NbRu3O8 (C2/m, #12), biaxially strained by +1% in the (001) plane
functional: SevenNet-l3i5 (machine-learned potential)
cell volume per atom: 11.2 A^3/atom

beta-acetonitrile (C2H3N) (Cmc21), at 2 GPa
functional: HSE06+D3
cell volume per atom: 8.8 A^3/atom
expt.: C2H3N (Cmc21) at ambient pressure: volume 10.74 Å³/atom (206 K, diffraction)

NbV2Ge6 (C222, #21)
functional: DFT (PBEsol)
cell volume per atom: 14.9 A^3/atom

Ti3Se5Te (R3, #146)
functional: r2SCAN+D3(BJ)
cell volume per atom: 22.8 A^3/atom

W2MoSiC4 (P3m1)
functional: r2SCAN meta-GGA
cell volume per atom: 12.1 A^3/atom

Sn3Si3N8 (R3)
functional: PET-OMat-S (machine-learned potential)
cell volume per atom: 12.5 A^3/atom

Ag2CuIn2 (C2/m, #12)
functional: PET-MAD-S 1.6 (machine-learned potential)
cell volume per atom: 18.6 A^3/atom

MoCr4Ga (F-43m, #216)
functional: HSE06 hybrid DFT
cell volume per atom: 12.4 A^3/atom

Lu2ScAlO6 (C2/m, #12), +1.5% [010] uniaxial strain
functional: MACE-MPA-0 (machine-learned potential)
cell volume per atom: 11.4 A^3/atom

Pt3Ni4Cu (I4/mmm), at 5 GPa
functional: DFT (PBEsol)
cell volume per atom: 12.1 A^3/atom

Fe4Co2PdNi (P4mm), +2% uniaxial strain along [110]
functional: MACE-MPA-0 (machine-learned potential)
remark: doubtful: it relaxed to a cell whose proportions differ from the given one's by over 8%
cell volume per atom: 12.4 A^3/atom

Ni7Ge (P-6m2, #187), biaxially strained by +2.4% in the (0001) plane
functional: HISS
remark: doubtful: the cell isn't fully relaxed
cell volume per atom: 12.5 A^3/atom

In4Al2Sb3As3 (P-4m2, #115)
functional: r2SCAN meta-GGA
cell volume per atom: 29.8 A^3/atom

Au2Ag2Ga (P4/mbm, #127), -1% [110] uniaxial strain
functional: MACE-MPA-0 (machine-learned potential)
cell volume per atom: 19.2 A^3/atom

CsZnH3 (Pm-3m, #221)
functional: r2SCAN meta-GGA
cell volume per atom: 13.7 A^3/atom

La2TaN3O (Immm)
functional: MACE-MPA-0 (machine-learned potential)
cell volume per atom: 15.0 A^3/atom

SrMg2Ti2O7 (P1)
functional: SevenNet-0 (machine-learned potential)
cell volume per atom: 11.6 A^3/atom

TaPtS2Se2 (P2/m), at 4 GPa
functional: r2SCAN+D3(BJ)
cell volume per atom: 19.4 A^3/atom

Au3Ag2Zn (Cmmm, #65), -1% [100] uniaxial strain
functional: DFT (PBEsol)
cell volume per atom: 16.3 A^3/atom

CaTi2In4 (I4/mmm)
functional: r2SCAN meta-GGA
cell volume per atom: 22.1 A^3/atom

Nb3Rh (Pm-3n, #223)
functional: DFT (PBEsol)
cell volume per atom: 16.6 A^3/atom
expt.: volume 16.73 Å³/atom (diffraction)

TaSn3Se8 (P3m1, #156)
functional: rev-vdW-DF2
cell volume per atom: 25.5 A^3/atom

V2TiSi2C5 (P3m1, #156), biaxially strained by +1% in the (0001) plane
functional: DFT (PBEsol)
cell volume per atom: 11.3 A^3/atom

LuBiAl2O6 (P4/mmm)
functional: SevenNet-l3i5 (machine-learned potential)
cell volume per atom: 10.4 A^3/atom